Calculations on rhombohedral BaTiO3 [R3m] (+3% uniaxial strain along [0001]) with HSE yield a calculated band gap E_g of 3.97 eV. When unstrained BaTiO3 (P4mm) is measured, the band gap is 3.25 eV.

With LDA, we obtain for C15 LaPt2 a calculated band gap E_g of 0.00 eV. In the lab, it shows a band gap of 0 eV (a metal, no gap).

Calculations on magnesite (MgCO3) [R-3c] (at 9 GPa) with PW91 yield a calculated band gap E_g of 5.17 eV.

Calculations on zinc-blende AlAs [F-43m] with GGA-PBEsol yield a calculated band gap E_g of 1.33 eV. In the lab, AlAs (F-43m) shows a band gap of 2.16 eV (298 K).

With AM05, we obtain for ScAlN2 [R-3m] (-2.4% biaxial strain in the (0001) plane) a calculated band gap E_g of 0.62 eV.

Calculations on trigonal VNbC [#156] with AM05 yield a calculated band gap E_g of 0.00 eV.

With r²SCAN, we obtain for Ti2CSn MAX phase (under uniaxial strain of +2% in the [0001] direction, other dimensions fixed) a calculated band gap E_g of 0.00 eV.

With r²SCAN, we obtain for VZrTiN3 [I4mm] (on the lattice of HfZrTiN3) a calculated band gap E_g of 0.00 eV.